BaO5PdY2 in P4/mbm, #127 by HSEsol → volume 13.4 Å³/atom [experiment: volume 13.78 Å³/atom (diffraction)]
CdNa2O4Si in I-42m, #121 by r²SCAN → D_calc 3.85 g cm⁻³, decomposition energy (negative if stable) 46 meV per atom, E_coh 4.59 eV per atom
Au12Bi16GeLa11 in P1, #1 by HSEsol → magnetic moment 0.00 μ_B/atom
AgMg15S16 in I4/mmm, #139 by r2SCANh → formation energy per atom -1.58 eV per atom
Ag2CdGeSeTe3 in Cm, #8, N interstitial (N(i)) by the study of a defect in DD-RSH-CAM (with r2SCAN+rVV10's lattice and size correction) → DD-RSH-CAM acceptor transition level of the defect relative to the valence band maximum 0.74 eV, DD-RSH-CAM depth of the defect's deepest level from the nearer band edge 0.15 eV
β-HgS by HSE06 → theoretical band-gap energy 0.39 eV [experiment: HgS (F-43m): optical gap 0.54 eV (film, absorption edge from transmission and reflection)]
Mg2O8Pb3 in P63mc, #186 by HSE06 → volume 13.2 Å³/atom
Cu3Pd13S7 in R3m, (32-51) surface by RPBE → surface formation energy 0.69 J m-2
F7GaLi4 in F-43m, #216 by r2SCAN+rVV10 → bulk modulus 64 GPa
(001) Co2DyGe2 surface in I4/mmm, #139 by r²SCAN → surface formation energy 1.45 J m-2
Rh2O3(II)-type In2O3 by HSE06 → theoretical smallest direct band-gap energy E_g,dir 2.53 eV, bandgap calculated with spin–orbit coupling (SOC) 2.53 eV, D_calc 7.52 g cm⁻³, decomposition energy (negative if stable) 51 meV per atom [experiment: In2O3 (cubic bixbyite, Ia-3): optical gap 3.75 eV, density 7.17 g/cm³ (298 K); In2O3 (cubic, Ia-3): band gap 2.8 eV (direct)]
PbSn(BO3)2 in R-3 by r2SCAN+rVV10 → D_calc 6.15 g cm⁻³, decomposition energy (negative if stable) 10 meV per atom, E_coh 5.82 eV per atom
ScZr2N3 in Immm by GGA-PBEsol → volume 11.6 Å³/atom
FeMg4O5 in C2/m, #12 by r2SCAN+U+rVV10 → formation energy per atom -2.73 eV per atom
(110) alpha-Al surface by r²SCAN → workfunction 4.02 eV [experiment: work function 4.28 eV (fcc, (110) face)]
AlHg8Mg7O16 in C2/m, #12 by r2SCANh → magnetic moment 0.00 μ_B/atom